First-principles data

Experiment gives PbTiO3 (P4mm) an electronic permittivity of 7 (300 K) and a refractive index of 2.668 (ceramic, at 633 nm, 300 K, ellipsometry).
Q: What does DFT-LDA give for tetragonal PbTiO$_3$ (P4mm)?
A: The mean high-frequency relative permittivity is 6.565, the long-wavelength refractive index n$_∞$ averaged over polarisation directions is 2.562 and the signed birefringence (n$_ε$ − n$_ω$) is -0.087.

Q: What does rev-vdW-DF2 give for monoclinic Sr$_3$MgCo$_2$O$_6$ (C2) (remark: not the ground state; doubtful: it includes the strain energy of another functional's geometry)?
A: The formation energy is -2.17 eV per atom.